First-principles data

Task: estimate the rVV10 result for C14N2H6SeS (P1).
Answer: cell volume per atom 11 Å³/atom

Q: What does MACE-MPA-0+D3(BJ) (machine-learned potential) give for NaSrHfNbO6 (F-43m)?
A: The cell volume per atom is 13 Å³/atom.

As measured, PdCu (Pm-3m) at ambient pressure has a volume of 13.34 Å³/atom (diffraction).
Q: What does r2SCAN meta-GGA give for PdCu (R-3m) (at 3 GPa)?
A: The cell volume per atom is 13 Å³/atom.

Task: estimate the r2SCAN meta-GGA result for Ag2Ta2Se5S (Cm) (uniaxial strain ∥ [010]: -2%).
Answer: cell volume per atom 21 Å³/atom

Task: estimate the DFT (PBEsol) result for Lu2Ge2Te7 (C2/m).
Answer: cell volume per atom 34 Å³/atom

Q: What does GAM give for PbHg4S5 (I4/mmm) (at 1 GPa)?
A: The cell volume per atom is 24 Å³/atom.

Q: What does r2SCAN meta-GGA give for HfTi3Si4 (Pmmm) (uniaxial strain ∥ [100]: -2%)?
A: The cell volume per atom is 15 Å³/atom.

Task: estimate the EAM (force field) result for Fe3Ni2 (P4/mmm) (-0.8% uniaxial strain along [100]).
Answer: cell volume per atom 11 Å³/atom

Q: What does SevenNet-l3i5 (machine-learned potential) give for NaBaVF6 (P312) (+1% biaxial strain in the (0001) plane)?
A: The cell volume per atom is 17 Å³/atom.

As measured, C14H12CoN2O10 (P-1) has a volume of 9.77 Å³/atom (293 K, diffraction).
Task: estimate the rVV10 result for C14H12CoN2O10 (P-1).
Answer: cell volume per atom 9 Å³/atom

Q: What does MACE-MPA-0 (machine-learned potential) give for La2AlLuO6 (Pm)?
A: The cell volume per atom is 17 Å³/atom.

As measured, PbTe (Fm-3m) at ambient pressure has a volume of 29.18 Å³/atom (diffraction).
Q: What does GFN1-xTB (tight binding) give for B2 lead telluride (at 3 GPa)?
A: The cell volume per atom is 25 Å³/atom.

Q: What does DFT (PBEsol) give for KVN2 (Fd-3m)?
A: The cell volume per atom is 17 Å³/atom.

Task: estimate the DFT (PBEsol) result for Sr3HfFeRuO9 (P3m1).
Answer: cell volume per atom 12 Å³/atom

Q: What does HSEsol give for TiNi2Al (P4/mmm)?
A: The cell volume per atom is 12 Å³/atom.

Q: What does r2SCAN meta-GGA give for stannite-type Cu2CdGeTe4?
A: The cell volume per atom is 29 Å³/atom.

Q: What does r2SCAN meta-GGA give for W3MoO12 (Pmmm) ((010) in-plane biaxial strain of -0.8%)?
A: The cell volume per atom is 14 Å³/atom.

Task: estimate the DFT (PBEsol) result for Mn2Ir3Zn (P4/mmm) (remark: not the ground state).
Answer: cell volume per atom 13 Å³/atom

Q: What does BEEF-vdW give for Nb4GaC2As (P-6m2)?
A: The cell volume per atom is 15 Å³/atom.

Q: What does DFT (PBEsol) give for Sr2SnCl8 (C2/m)?
A: The cell volume per atom is 28 Å³/atom.

Q: What does rVV10 give for Hf2S2SeTe (Cm) (Cm chemical order, 30% hetero-pairs)?
A: The cell volume per atom is 26 Å³/atom.

Task: estimate the HSE06 hybrid DFT result for PtSbS (P213).
Answer: cell volume per atom 20 Å³/atom

In experiments on YSi2 (P6/mmm), the volume is 17.53 Å³/atom (diffraction).
Q: What does r2SCAN meta-GGA give for tetragonal yttrium disilicide?
A: The cell volume per atom is 19 Å³/atom.

Task: estimate the PET-OMAD-S (machine-learned potential) result for BaAs3 (C2/m) (uniaxial strain ∥ [001]: -2%).
Answer: cell volume per atom 27 Å³/atom